Computed values

At the DFT-HSE06 level, ScLuO₃ (space group P3m1) ((0001)-plane biaxial strain: +0.8%) shows a calculated Eg^dir of 5.800 eV.

According to DFT-r2SCAN, AgCuCoSn (space group F4̄3m) (P = 7.5 GPa) (remark: doubtful) has a total magnetic moment per atom of 0.38 μB/atom.

At the HSE03 level, a sheet of Ga₂SeS (under an in-plane biaxial strain of -1%) (remark: doubtful) shows an ionisation energy of 6.55 eV.

At the PET-OMat-S (machine-learned potential) level, hcp Pt (space group P6₃/mmc) shows a cell volume per atom of 15.7 A^3/atom. As measured, Pt (Fm-3m) has a volume of 15.08 Å³/atom (diffraction).

According to DFT (LDA), PdAs₆H₁₂O₄ (space group C2/m) has an orientationally averaged effective hole mass (harmonic average) of 1.530 m_0.

At the GW (G0W0 from LDA) level, antifluorite Na₂O ((110) biaxial strain, ε∥ = +2.4%, ε⊥ = 0) shows a calculated electronic band gap of 3.74 eV.

At the DFT-PBE level, Ti2TaNbRu4 (space group P4/mmm) (remark: doubtful) shows a N(E) within ~0.2 eV of EF of 0.822 states/eV per atom.

At the rSCAN level, CoNiSi₄ (space group I4₁/amd) (under uniaxial strain of +1.6% in the [110] direction, other dimensions fixed) shows a N(E) within ~0.4 eV of EF of 0.187 states/eV per atom.

According to PET-OMat-S (machine-learned potential), Co₂PdSi₆ (space group P3̄m1) has a cell volume per atom of 13.9 A^3/atom.

At the DFT-r2SCAN level, Co₃Al₂GeO₈ (space group Imm2) (-2.25% [100] uniaxial strain) (remark: doubtful) shows a N(E) within ~0.4 eV of EF of 0.282 states/eV per atom, an electron spin polarization in an energy window around EF of -46.76 %, an E(ε) − E(0) of 3.439 meV/atom and a tension-positive uniaxial stress of -4.897 GPa.

According to DFT (LDA), WTi₃O₈ (space group Cm) ((001)-plane biaxial strain: -2.4%) has a cell parameter a of 9.537 Å and a length of lattice vector b of 3.807 Å.

At the DFT-PBEsol level, CoNi₂Cu (space group P2/m) shows a cell volume per atom of 10.6 A^3/atom.

At the HSE06@PBE level, HfZrO₄ (space group Cmmm) shows a calculated electronic band gap of 5.54 eV.

According to DFT-PBEsol, MgTe₃ (space group P4̄2₁m) (remark: doubtful) has a relative permittivity εr (electronic contribution, averaged over directions) of 19.91 and a long-wavelength index of refraction (isotropic average) of 4.462.

According to DFT-PBE, YAlO₃ (space group R3̄c) has a ΔHf of -3.27 eV atom⁻¹. In the lab, YAlO3 (perovskite, Pnma) shows a formation enthalpy of -1813.4 kJ/mol (298 K).

According to DFT-PBEsol, MgCdSSe (space group R3m) has an orientationally averaged effective hole mass (harmonic average) of 0.394 m_0.